How well do first-principles methods describe L12 Fe3Ge?

### Lattice constant a
| source | value | notes |
|---|---|---|
| GGA-PBE | 3.637 Å | calculated |
| r²SCAN | 3.666 Å | calculated |
| GGA-PBEsol | 3.584 Å | calculated |
| lab | 3.66 Å | cubic L1_2 (ε1) |

### Net moment
| source | value | notes |
|---|---|---|
| BEEF-vdW | 1.646 μB/atom | calculated |
| GGA-PBEsol | 1.563 μB/atom | calculated |
| GGA-PBE | 1.575 μB/atom | calculated |
| BLYP | 1.614 μB/atom | calculated |
| vdW-DF-cx | 1.562 μB/atom | calculated |
| LDA (VWN) | 1.536 μB/atom | calculated |
| HSE | 2.11 μB/atom | calculated |
| PBEsol+SOC | 1.56 μB/atom | calculated |
| LDA | 1.489 μB/atom | calculated |
| SCAN+rVV10 | 1.925 μB/atom | calculated |
| EV93 | 1.619 μB/atom | calculated |
| r²SCAN | 1.948 μB/atom | calculated |
| LAK | 2.005 μB/atom | calculated |
| MS2 | 1.59 μB/atom | calculated |
| lab | 1.65 μB/atom | by magnetisation measurements |